Simulation summary

| Compound | Symmetry | Functional | Average volume per atom [Å³ per atom] | experimental value |
|---|---|---|---|---|
| CaGa2Al2As4 | P-3m1 | r²SCAN | 22.9 | - |
| TiSb2O5 | C2/c | r²SCAN+rVV10 | 14.2 | - |
| KMn4As3 | P4/mmm | r²SCAN | 22.0 | - |
| MgRh2TiO6 | R3 | r²SCAN+U | 10.4 | - |
| NaYCd2S4 | P-3m1 | r²SCAN | 24.1 | - |
| KN3H | P1 | HSE | 17.5 | - |
| Bi2TiNbO7 | C2 | r²SCAN | 13.5 | - |
| ScAsSe3 | I4/m | r²SCAN+rVV10 | 29.3 | - |
| NaSiB3 | R-3m | r²SCAN+rVV10 | 11.7 | - |
| PaAu2Sn | I4/mmm | r²SCAN | 22.0 | - |
| PaRhSn | P-62m | r²SCAN | 21.3 | - |
| TmFe6Al6 | Immm | r²SCAN | 14.0 | - |
| Ba3Ti3O6(BO3)2 | P-62m | r²SCAN | 12.8 | volume = 13.03 Å³/atom (diffraction) |
| MgMnTi2O6 | R3 | r²SCAN+U | 10.6 | - |
| MnAg2 | P4/nmm | r²SCAN | 16.6 | - |
| Ra6LuAc(BO3)6 | R-3 | PBE0 | 15.7 | - |
| Ca2ReO4(AsO4) | I-4 | r²SCAN | 12.4 | - |
| Fe2AlGe2 | P-4c2 | r²SCAN | 14.3 | - |
| NiMn5N5 | P4/nmm | r²SCAN | 9.4 | - |
| CaAu5 | F-43m | r²SCAN | 19.7 | - |
| AgNiCoO4 | P2/c | r²SCAN | 11.8 | - |
| MgCd7Te16 | P-1 | r²SCAN+rVV10 | 30.6 | - |
| TcIrSi3 | Pbcn | r²SCAN | 14.1 | - |
| Li7MgCu4Ge3Si | P-43m | r²SCAN+rVV10 | 12.9 | - |